First-principles data

According to HSE06, CmS<sub>2</sub> (P2<sub>1</sub>/m, no. 11) has a highest spin magnetic moment among all atomic sites of 6.735 Bohr magnetons.

According to SevenNet-0 (machine-learned potential), WAl<sub>8</sub> (I4/mmm, no. 139) (remark: doubtful: it relaxed to a cell whose proportions differ from the given one's by over 8%) has a single-crystal elastic constant C11 of 86.55 GPa, a single-crystal elastic constant C12 of 105.5 GPa, a single-crystal elastic constant C13 of 78.16 GPa, a single-crystal elastic constant C33 of 101.0 GPa and a single-crystal elastic constant C44 of -6.43 GPa.

At the PBEsol level, PtNi<sub>3</sub>O<sub>6</sub> (R3, no. 146) (remark: not the ground state) shows a net spin moment of 0.37 Bohr magnetons per atom.

At the PET-OMat-S (machine-learned potential) level, Pt<sub>4</sub>HgCu<sub>5</sub> (P4/mmm, no. 123) shows an enthalpy of formation of -0.07 eV/atom.

According to r2SCAN, YLuAu<sub>6</sub> (Pmm2, no. 25) (under uniaxial strain of +1.5% in the [001] direction) has a longest center-to-vertex distance in the Y coordination polyhedron of 3.062 Å and a mean transverse normal strain of -0.601 %.

According to PBEsol, La<sub>4</sub>RhZn<sub>3</sub> (Pmm2, no. 25) (remark: without LO-TO splitting) has a maximum zone-center phonon frequency (no LO-TO splitting) of 179 cm-1.

At the r2SCAN level, Cr<sub>2</sub>N (chromium heminitride) (I4<sub>1</sub>/amd, no. 141) shows a cell volume per atom of 9.3 Å³ per atom. Experimentally, Cr2N (P-31m) has a volume of 9.97 Å³/atom (diffraction).

According to PBEsol, La<sub>3</sub>In<sub>3</sub>Se<sub>2</sub>S<sub>4</sub> (P1, no. 1) has a cell volume per atom of 28.4 Å³ per atom.

According to LDA, NaLiLuSbS<sub>4</sub> (P2/m, no. 10) has a computed smallest valence-to-conduction band gap at the same k-point of 1.700 eV.

At the r2SCAN level, Ga7PAs4Sb2 (R3m) (on the lattice of In7PAs4Sb2) shows an average distance from each atom to its closest neighbor of 2.636 Å and a mean Ga-site bond distance (CN = 4) of 2.691 Å.

At the PBEsol level, Ti<sub>7</sub>C<sub>2</sub>N<sub>5</sub> (C2/m, no. 12) (pressurized to 12 GPa) shows a cell volume per atom of 9.1 Å³ per atom.

According to HSE06, V<sub>3</sub>MoN<sub>2</sub> (P3m1, no. 156) has a minimum optical phonon frequency ω<sub>min</sub> at the Γ point (imaginary modes negative) of 61.04 cm-1.